First-principles data

According to r²SCAN, rock-salt ScSb [No. 225] has a volume per atom of 25.5 Å³ per atom. Experimentally, it has a volume of 25.05 Å³/atom (diffraction).
According to rVV10, FeNbS4 (iron niobium sulfide) [No. 187] has a formation enthalpy of -0.75 eV per atom.
At the GGA-PBE level, a two-dimensional (2D) nanosheet of ordered W0.5Mo0.5Te2 shows a mean nearest-neighbour distance of 2.731 Å, a height difference Δz between the highest and lowest atoms of 3.618 Å, a length of lattice vector a of 3.547 Å, a b lattice parameter of 6.146 Å and a mean distance between the tellurium site and the 3 closest atoms of 2.733 Å.
According to GGA-PBEsol, InP [I4/mcm] has a volume per atom of 20.1 Å³ per atom. Experiment gives InP (F-43m) a volume of 25.41 Å³/atom (diffraction).
According to r²SCAN, ZrO2 (zirconium oxide) [No. 137] (remark: doubtful: it includes the strain energy of another functional's geometry) has a total energy relative to the CaF₂-type structure of -25.76 meV per atom.
According to PET-OMAD-S (machine-learned potential), SnSi9 [I-4m2] has a min. optical phonon freq. at Γ (imag. as negative) of 60.44 1/cm.
According to SevenNet-l3i5 (machine-learned potential), CeB6 (cerium boride) [No. 221] (+1% uniaxial strain along [111], other dimensions held) has a strain energy of 0.773 meV per atom and a uniaxial tensile stress (negative in compression) of 2.465 GPa.
According to PET-OMat-S+D3(BJ) (machine-learned potential), Sr2GaTaO6 (strontium gallium tantalum oxide) [No. 87] (-1% biaxial strain in the (001) plane) has a volume per atom of 12.3 Å³ per atom. As measured, unstrained Sr2GaTaO6 (I4/m) has a volume of 12.27 Å³/atom (298 K, diffraction).
At the MACE-MPA-0 (machine-learned potential) level, LiF [Fm-3m] (-0.5% uniaxial strain along [001]) shows a strain energy of 0.063 meV per atom and a uniaxial tensile stress (negative in compression) of -0.474 GPa.
At the GGA-PBEsol level, InTe3 (indium telluride) [No. 160] shows a density of 6.982 g/cm^3, a mean nearest-neighbour distance of 3.044 Å, a length of lattice vector a of 4.126 Å, a unit-cell parameter c of 24.08 Å and a mean distance between the indium site and the 6 closest atoms of 3.009 Å.
At the GGA-PBEsol level, Ni [Fm-3m] shows a density of 9.390 g/cm^3, a mean nearest-neighbour distance of 2.448 Å, a length of lattice vector a of 3.463 Å and a mean distance between the nickel site and the 12 closest atoms of 2.448 Å. When it is measured, the density is 8.9 g/cm³ (fibre) and a = 3.523 Å.
At the PBE+D3(BJ) level, ZnGa2S4 (zinc gallium sulfide) [No. 227] shows a theoretical energy gap of 1.38 eV.